DFT results

[DFT (PBEsol)] TaRuPtCu in Pmmm, orthorhombic: electronic density of states near the Fermi level (within about 0.2 eV) = 0.198 states/eV per atom, average band velocity magnitude at EF = 4.961 10⁵ m/s, Voigt–Reuss–Hill shear modulus = 118.1 GPa, isotropic Young's modulus in the Voigt–Reuss–Hill (VRH) scheme = 308.5 GPa, direction-averaged Drude plasma frequency = 3.445 eV, direction-averaged ρλ = 27.34 10⁻¹⁶ Ω m²
[hybrid DFT (HSE06)] ordered AlP0.4As0.4Sb0.2 in Imm2, orthorhombic, P = 6 GPa: calculated Eg = 1.4 eV
[DFT (r2SCAN)] TiSi3C4 in P3m1, at 2.5 GPa: dilatation ΔV/V = -1.171 %
[PET-OMat-S (machine-learned potential)] Sc3N2 in P-3m1, trigonal (remark: without LO-TO splitting): highest optical phonon frequency at Γ = 530 cm^-1
[DFT (PBEsol)] Hf3Ge3N8 in R-3m, rhombohedral, -3% equibiaxial strain in (11-20): calculated Eg = 1.2 eV
[LC-ωPBE] PbZnS2 in Pmn21, orthorhombic, P = 1 GPa: calculated minimum direct band gap = 6.389 eV
[r²SCAN+D3(BJ)] AgH3NI in P21/m, monoclinic: one-third of the trace of the high-frequency dielectric tensor = 3.784, orientationally averaged refractive index in the long-wavelength limit = 1.945
[DFT (r2SCAN)] LiNbO3-type ZnSnO3, +3% uniaxial deformation along [1-100]: strain averaged over the two transverse directions = -0.962 %
[DFT (r2SCAN)] GeSi2 in P2/m, monoclinic: mean distance d_avg of the 4 nearest atoms from the Ge site = 2.408 Å
[RPA@r²SCAN] WS in P-6m2, hexagonal: formation energy = 0.1 eV/atom
[DFT (r2SCAN)] HfNi2Si2 in I4/mmm, tetragonal, P = 20 GPa: lowest zone-center optical phonon frequency (negative if imaginary) = 170.0 cm^-1
[DFT (PBEsol)] TaVSn in Imma, on the lattice of TaVGa: lowest zone-center optical phonon frequency (negative if imaginary) = 41.28 cm^-1
[rVV10] Zr4Ta4Ag3Au in I4mm, tetragonal (remark: doubtful: it includes the strain energy of another functional's geometry): alloy formation enthalpy from the P4/nmm parent compounds ZrTaAg and ZrTaAu = -3.532 meV per atom
[DFT (PBEsol)] Cs2Al2P2S in C2/m, monoclinic: harmonic average of the effective mass of holes over crystal directions = 0.612 m_e, Voigt–Reuss–Hill shear modulus = 20.29 GPa, isotropic Young's modulus in the Voigt–Reuss–Hill (VRH) scheme = 49.91 GPa, polycrystalline Poisson's ratio ν (Hill average) = 0.230, speed of sound (longitudinal, polycrystalline) = 3.999 km s⁻¹
[DFT-LDA] ordered Cd0.5Hg0.25Zn0.25Te in Pmm2, orthorhombic: calculated minimum direct band gap = 0.382 eV
[DFT (r2SCAN)] zinc-blende BeO, +3% equibiaxial strain in (001): cell volume per atom = 7 Å³ per atom [measured: unstrained BeO (P63mc): volume 6.90 Å³/atom (diffraction)]